Computed values

With GW (G0W0@r2SCAN), we obtain for Se_N in trigonal RuCd2C6N6 [P-31m] (1 out of 18) (remark: doubtful) a calculated largest spacing between adjacent energy levels near the Fermi level of 1.934 eV.
Calculations on P_O (4-fold site) in monoclinic Ba3MoO6 [C2/m] (1 out of 18) with PBE0 yield a calculated largest spacing between adjacent energy levels near the Fermi level of 2.426 eV, a calculated electronic gap between occupied and empty levels of 2.426 eV, a total spin magnetic moment of the cell of 1 μ_B and a maximum local spin moment of 0.513 μ_B.
With r2SCAN+D4, we obtain for trigonal Cd2Hg3ZnS6 [P3m1] a calculated largest spacing between adjacent energy levels near the Fermi level of 0.570 eV and a calculated electronic gap between occupied and empty levels of 0.570 eV.
With BEEF-vdW, we obtain for a neutral Rb-on-K antisite in RbK2IrH6 [Fm-3m] (30-atom cell) a calculated largest spacing between adjacent energy levels near the Fermi level of 3.382 eV and a calculated electronic gap between occupied and empty levels of 3.382 eV.
With HSE06, we obtain for a neutral P vacancy (site 2 of 5) in In3Ga5P8 [Amm2] (32-atom cell) (remark: doubtful: the moment doesn't fit the electron count, so bands are partly filled on this k-mesh) a calculated largest spacing between adjacent energy levels near the Fermi level of 0.785 eV, a calculated electronic gap between occupied and empty levels of 0.000 eV, a total spin magnetic moment of the cell of 0.750 μ_B and a maximum local spin moment of 0.085 μ_B.
With r²SCAN, we obtain for Se_Si in thortveitite-type In2Si2O7 (1 out of 6) a calculated largest spacing between adjacent energy levels near the Fermi level of 2.915 eV and a calculated electronic gap between occupied and empty levels of 2.915 eV.
With TM, we obtain for monoclinic CaTiP2O8 [C2/m] a calculated largest spacing between adjacent energy levels near the Fermi level of 2.587 eV and a calculated electronic gap between occupied and empty levels of 2.587 eV.
With HISS, we obtain for Pd_Ti in tetragonal SrTiO3 [I4/mcm] (1 out of 8) a calculated largest spacing between adjacent energy levels near the Fermi level of 3.287 eV and a calculated electronic gap between occupied and empty levels of 3.287 eV. Experiment gives undoped SrTiO3 (perovskite, I4/mcm) a band gap of 3.26 eV (single crystal, 3 K, optical absorption).
With B1WC, we obtain for Li5NBr2 [Immm] a calculated largest spacing between adjacent energy levels near the Fermi level of 3.253 eV and a calculated electronic gap between occupied and empty levels of 3.253 eV.
Calculations on Co substituting for Mg in Mg2PN3 [Cmc21] (1 in 12) with r²SCAN yield a calculated largest spacing between adjacent energy levels near the Fermi level of 1.975 eV and a calculated electronic gap between occupied and empty levels of 1.975 eV. Experiment gives undoped Mg2PN3 (Cmc21) a band gap of 5.3 eV (powder, N K-edge X-ray emission and absorption spectroscopy).
With DSH, we obtain for triclinic Ag2S2O7 [P-1] a calculated largest spacing between adjacent energy levels near the Fermi level of 6.275 eV and a calculated electronic gap between occupied and empty levels of 6.275 eV.
With MS2, we obtain for monoclinic Ga3Al3P5Sb [Cm] a calculated largest spacing between adjacent energy levels near the Fermi level of 0.989 eV and a calculated electronic gap between occupied and empty levels of 0.989 eV.
With r²SCAN, we obtain for elpasolite Cs2NaLaCl6 [Fm-3m] a calculated largest spacing between adjacent energy levels near the Fermi level of 5.405 eV and a calculated electronic gap between occupied and empty levels of 5.405 eV.
Calculations on Ag_Mo (site 1 of 2) in β′-MoO3 (1 out of 8) with B1WC yield a calculated largest spacing between adjacent energy levels near the Fermi level of 1.531 eV, a calculated electronic gap between occupied and empty levels of 1.531 eV, a total spin magnetic moment of the cell of 3 μ_B and a maximum local spin moment of 1.080 μ_B. As measured, undoped MoO3 (orthorhombic alpha-MoO3, Pnma) has a band gap of 3.2 eV.
Calculations on V_Au^{0} in rhombohedral CrAuF6 [R-3] (32-atom supercell) with r2SCAN+rVV10 yield a calculated largest spacing between adjacent energy levels near the Fermi level of 0.395 eV and a calculated electronic gap between occupied and empty levels of 0.395 eV.
Calculations on a neutral O interstitial in K2CdAsH [P21/m] (30-atom cell) with HSE06 yield a calculated largest spacing between adjacent energy levels near the Fermi level of 1.754 eV and a calculated electronic gap between occupied and empty levels of 1.754 eV.